First-principles data

We ran r2SCAN meta-GGA on a (110)-oriented surface of AlN [F-43m] (film 13.9 angstroms in thickness) and found that its surface energy is 2.52 J/m². We ran LAK on D023 ZrAl3 [I4/mmm] (remark: doubtful) and found that its density of states within about 0.4 eV of the Fermi level is 0.225 states/eV per atom. When a Fe atom occupying a Cr lattice site (FeCr) in NbMo2CrN4 [P-6m2] (1 out of 4) is calculated with DFT (PBEsol), the lattice constant a is 2.830 Å, the lattice constant c is 11.06 Å, the mean distance from the doped site to its 6 nearest neighbours is 2.103 Å and the change in volume per atom is 0.802 %. When an As atom occupying a Ge lattice site (AsGe) in ordered Si1.5Ge0.5C [P2_1] (1 out of 4) is calculated with DFT (PBEsol), the density of states within about 0.4 eV of the Fermi level is 0.190 states/eV per atom. We ran PET-MAD-S 1.6+D3(BJ) (machine-learned potential) on WSTe [R3m] and found that its volume is 21.1 Å³ per atom. When IrGa3 [P4_2/mnm] is calculated with DFT-LDA (remark: doubtful: it includes the strain energy of another functional's geometry), the formation energy is -0.34 eV per atom. Measurements on it find a formation enthalpy of -165 kJ/mol, or -0.427 eV/atom (298 K, direct synthesis calorimetry). When ordered Hf0.8Ti0.2Se2 [C2/m] is calculated with PBE+D3(BJ), the lattice constant a is 31.79 Å, the lattice constant b is 3.674 Å, the lattice constant c is 6.027 Å and the β of the conventional cell is 90.03 °. We ran EAM (force field) on AgCuAl [P3m1] and found that its lowest optical phonon at the zone centre (negative if imaginary) is 77.65 cm⁻¹. When a neutral Nb-site vacancy (VNb) in Ti2NbN3 [I4/mmm] (30-atom supercell, referenced to the pure elements) is calculated with DFT (PBE), the formation energy is 0.93 eV. We ran DFT (PBEsol) on a (101) film of NiFe (about 10 Å thick ({111} on the underlying cubic axes), with Ru for the outermost Fe) and found that its work function is 5.33 eV. When Sb substituting for Se in Mn2SeTe [P-6m2] (1 in 9) is calculated with DFT (PBEsol), the net spin moment of the cell is 0.026 μB and the largest spin moment on one atom is 3.734 μB. We ran r2SCAN meta-GGA on a (100)-oriented surface of Ca2Au2Pb [P4/mbm] (film 4.0 angstroms in thickness) (remark: doubtful: it includes the strain energy of another functional's geometry) and found that its surface energy is 0.84 J/m². When a (100)-oriented surface of TiTaGeSi3 [C2] (film 6.3 angstroms in thickness) is calculated with DFT (PBEsol), the density of states within about 0.2 eV of the Fermi level is 0.582 states/eV per atom. We ran r2SCAN+D3(BJ) on SrCl2 [Pnnm] and found that its calculated band gap is 6.06 eV. Experiment gives SrCl2 (Fm-3m) a band gap of 7.5 eV (Cl K and L2). When a (11-20)-oriented surface of CoCu [R-3m] (film 7.5 angstroms in thickness) is calculated with SevenNet-0 (machine-learned potential), the surface energy is 1.93 J/m². We ran DFT-LDA on ordered In0.5Ga0.5Se [R3m] (remark: doubtful: the gap is so narrow that the bands may be inverted) and found that its mean electron effective mass is 0.06 electron masses. When a sheet of Sn2GeSe6 [C2/m] (1 layer) is calculated with PBE+D3, the electron affinity is 5.45 eV. We ran DFT (PBEsol) on the (100) surface of CuVOTe [P4/nmm] (7.2 Å film) and found that its density of states within about 0.2 eV of the Fermi level is 0.583 states/eV per atom, its spin polarisation near the Fermi level is 48.31 % and its largest spin moment on one atom is 1.336 μB. We ran PBE+D3(BJ) on Cu2HgI4 [P-42m] and found that its volume is 32.9 Å³ per atom. In the lab, it shows a volume of 32.40 Å³/atom (diffraction). When Nb3S2O2 [Pm] is calculated with SevenNet-l3i5 (machine-learned potential), the formation energy is -1.45 eV per atom. When YScAl2N4 [R-3m] is calculated with MACE-MPA-0+D3(BJ) (machine-learned potential), the shear modulus (Hill average) is 133.3 GPa, the Young's modulus (Hill average) is 333.8 GPa, the elastic constant C11 is 413.0 GPa, the elastic constant C12 is 150.0 GPa, the elastic constant C13 is 97.64 GPa and the elastic constant C33 is 501.1 GPa. We ran r2SCAN+D3(BJ) on a 2D sheet of Hf2TiS3Se3 [Cm] (layer number N = 1) and found that its ionization potential is 5.94 eV. We ran DFT (PBEsol) on fcc La [Fm-3m] and found that its volume is 34.2 Å³ per atom. Measurements on La (Fm-3m) find a volume of 37.03 Å³/atom (diffraction). When WSeS [C2/m] is calculated with PBE+D3(BJ), the mean spacing of the layers is 6.284 Å.